Measurements on bulk UPt3 (P63/mmc) find a band gap of 0 eV (a metal, no gap). We ran HISS on the UPt₃ (0001) surface (P6₃/mmc, no. 194) (film thickness 5.0 Å) and found that its calculated band gap E_g is 0.00 eV.
Experimentally, bulk ZnP2 (P41212) has a band gap of 2.22 eV (4.2 K, indirect absorption edge). We ran DFT-LDA on the ZnP₂ (010) surface (Pna2₁, no. 33) (film thickness 7.6 Å) and found that its calculated band gap E_g is 0.00 eV.
We ran HSE on the MgRh₅Zn₄ (110) surface (P4/mmm, no. 123) (film thickness 8.5 Å) and found that its calculated band gap E_g is 0.00 eV.
As measured, bulk PbS0.5Se0.5 (alloy, Fm-3m) has a band gap of 0.33 eV (300 K). We ran HSE on the Pb₂SSe (101) surface (I4₁/amd, no. 141) (film thickness 10.7 Å) and found that its calculated band gap E_g is 1.63 eV.
When Zr₄TiC₅ (I4/mmm, no. 139) is calculated with HISS, the calculated band gap E_g is 0.00 eV.
We ran BEEF-vdW on NaMg₂InSe₄ (I4̄2m, no. 121) and found that its calculated band gap E_g is 2.12 eV.
When LuCoH₃ (Cmcm, no. 63) is calculated with BEEF-vdW, the calculated band gap E_g is 0.00 eV.
When the CaTiF₆ (001) surface (Fm3̄m, no. 225) (film thickness 12.3 Å) is calculated with HSE, the calculated band gap E_g is 6.83 eV.